Calculated properties

When Mg4Cd4S4Te3Se in Imm2 is calculated with PBE0@PBE, the calculated band gap is 2.5 eV. We ran DFT-PBEsol on the (010) surface of Ge1 O6 Te2 in #14 (13.7 Å slab) and found that its average distance from each atom to its closest neighbor is 1.892 Å, its film thickness (nucleus to nucleus) is 12.69 Å and its minimum nearest-neighbour distance is 1.800 Å. We ran DFT-r2SCAN on Si substituting for In (next to 3 As and 1 P) in CuPt-ordered In2PAs in R3m (1 in 14) and found that its lattice constant a is 4.218 Å, its c lattice constant is 20.84 Å, its mean distance between the dopant and its 4 nearest neighbours is 2.370 Å and its volume change per atom is -1.075 %. We ran PET-MAD-S 1.6 (machine-learned potential) on the (001) surface of wolframite-type ScTaO₄ in #13 (7.7 Å slab) and found that its E_surf is 1.6 J/m². We ran r2SCAN+D3(BJ) on a neutral N vacancy (V(N)) (site 4 of 4) in Ge2 N4 Si1 in #9 (28-atom supercell) and found that its M_tot per cell is 1 Bohr magnetons and its max. atomic spin moment m_s is 0.101 Bohr magnetons. We ran GFN1-xTB (tight binding) on Al1 Ga2 In9 N12 in #157 and found that its volume per atom is 16 Å³/atom. When the (10-11) surface of CoAl4 in R-3m (4.9 Å film) is calculated with DFT-PBE, the electron work function is 4.2 eV. We ran MACE-MPA-0 (machine-learned potential) on a neutral H interstitial in GaAl7N8 in Pmm2 (32-atom cell, from the pure elements) and found that its defect formation enthalpy ΔH_f is 1.6 eV. We ran DFT-PBE on O8 P2 Sc1 Y1 in #119 and found that its harmonic average of the effective mass of holes over crystal directions is 2.710 m_e, its shear modulus (VRH average) is 62.96 GPa, its Hill-averaged Young's modulus is 164.6 GPa, its maximum phonon frequency at Γ (simulation cell) is 1048 cm⁻¹, its ν (Hill average) is 0.307 and its longitudinal sound speed in the polycrystalline material is 7.618 km s⁻¹. When the (010) surface of Ba2 O3 Pd1 in #71 (8.3 Å slab) is calculated with PET-OMat-S (machine-learned potential), the E_surf is 0.8 J/m². We ran DFT-PBEsol on a (101̄0) slab of N3 Ta2 W1 (film thickness ~9 Å, plane indexed on the ordered lattice, As replacing the outermost N atoms) and found that its calculated band gap is 0.0 eV. We ran DFT-r2SCAN on the (010) surface of In3Al2GaP3As3 in Cm (18.4 Å film) and found that its EA is 4.1 eV. We ran DFT-PBEsol on a neutral Zr-on-Ge antisite in ZrGeSi4N8 in C2/m (56-atom cell) and found that its avg. 1NN radial relaxation around the defect (+ outward, − inward) is 0.118 Å and its largest atomic shift in the host crystal is 0.143 Å. When a neutral Se vacancy (V(Se)) in Cd4 S3 Se1 in #156 (32-atom supercell, elemental reference states) is calculated with DFT-r2SCAN, the defect formation enthalpy ΔH_f is 3.0 eV. When a neutral Bi-on-S antisite (Bi(S)) (next to 3 Bi, 2 In and 1 Sb) in a sheet of Bi2 In1 S2 Sb1 Te4 (20-atom supercell) is calculated with DFT (LDA) (remark: doubtful), the M_tot per cell is 0.010 Bohr magnetons and the max. atomic spin moment m_s is 0.001 Bohr magnetons. When a neutral Si vacancy (V(Si)) (site 2 of 2) in Ge1 O8 Si3 in #65 (24-atom supercell, elemental reference states) is calculated with DFT-PBEsol, the defect formation enthalpy ΔH_f is 14.1 eV. In experiments on In (I4/mmm), the work function is 4.1 eV (approximate). When the (001) surface of In in #229 (5.7 Å slab) is calculated with DFT-PBE, the electron work function is 4.0 eV. We ran WC on the (001) surface of scheelite ZrGeO₄ (10.5 Å slab) and found that its ionization potential is 7.3 eV. In the lab, unstrained CuAl0.5Ga0.5O2 (alloy, R-3m) shows a band gap of 2.84 eV (optical absorption). We ran DFT-HSE06 on Al1 Cu2 Ga1 O4 in #164 (at a (0001) biaxial strain of -1.2%) and found that its calculated maximum gap around the Fermi energy is 3.012 eV and its calculated electronic gap between occupied and empty levels is 3.012 eV. When Fe (Im-3m) is measured, the mean surface energy is 2.1 J/m² (generally measured just below the melting point). When the (001) surface of Fe in Fm-3m (13.6 Å film) is calculated with PET-OMat-S (machine-learned potential), the E_surf is 2.6 J/m². When a Nb-on-W substitution (Nb(W)) in Mo2 W1 in #164 (+1.2% (0001) biaxial strain ({111} of the parent cubic lattice), 25% Nb-doped) is calculated with vdW-DF-cx, the electronic density of states near the Fermi level (within about 0.4 eV) is 0.568 states/eV per atom. We ran DFT-PBE on Ge1 Hf3 O8 in #12 and found that its lattice constant a is 9.511 Å, its b lattice parameter is 6.351 Å, its c lattice constant is 4.803 Å, its crystallographic density D_x is 8.426 g/cm3, its average distance from each atom to its closest neighbor is 2.000 Å and its conventional unit-cell parameter β is 90.17 °. Measurements on Ga0.5In0.5As (alloy, F-43m) find a band gap of 0.72 eV (polycrystal, 300 K, direct, n = 5e16 to 2.5e18 cm-3, photoconductivity). We ran DFT-HSE06 on InGaAs2 in P3m1 and found that its calculated maximum gap around the Fermi energy is 0.483 eV and its calculated electronic gap between occupied and empty levels is 0.483 eV. When the (001) surface of Li1 Nb1 O3 in #15 (9.8 Å slab) is calculated with SevenNet-0 (machine-learned potential), the E_surf is 1.7 J/m².